Computed values

crystal & space group & case & method & remark & theoretical band-gap energy [eV] & observed \\
\hline
Cu$_{2}$ZnGaTe$_{4}$ & Ama2 & - & PBEsol & - & 0.0 & - \\
perovskite MgGeO3 & Pnma & - & GW (G₀W₀@r2SCAN) & - & 5.7 & MgGeO3 (Pbca): optical gap 5.68 eV (polycrystal, 295 K, diffuse reflectance) \\
WMo$_{2}$S$_{2}$Se$_{4}$ & P3m1 & - & PBEsol+DMFT & - & 0.9 & - \\
manganese(II) telluride & F$\bar{4}$3m & (111) biaxial strain, ε = +1.5% & HSE06 & doubtful & 1.2 & MnTe (zincblende, F-43m): band gap 3.2 eV (film, metastable, MBE-grown) \\
MgSn5O6 & P4mm & +2% biaxial strain in the (001) plane, other dimensions held & HSE06@PBE & - & 1.3 & - \\
LiNbO3-type ZnSnO3 & R3c & - & r²SCAN & - & 2.0 & band gap 3.4 eV \\
HgCoC$_{4}$N$_{4}$Se$_{4}$ & I$\bar{4}$ & +1.6% biaxial strain parallel to (001), zero out-of-plane strain & HISS & doubtful: the k-points may have missed a band edge, or a crossing of bands & 3.8 & - \\
chromium orthovanadate & Cmmm & - & r²SCAN & - & 0.0 & CrVO4 (phase II): band gap 2.6 eV \\
Y$_{3}$CoTe & P2$_{1}$/m & sheared by +1.5% between the [010] and [100] axes & vdW-DF-C09 & - & 0.0 & - \\
TiMoCN & R3m & under 6 GPa pressure & r²SCAN & - & 0.0 & - \\
V10MnCuSi4 & I-42m & at 20 GPa & BEEF-vdW & - & 0.0 & - \\
In$_{3}$Ga$_{4}$PAs$_{6}$ & R3m & - & HSE06 & - & 0.6 & - \\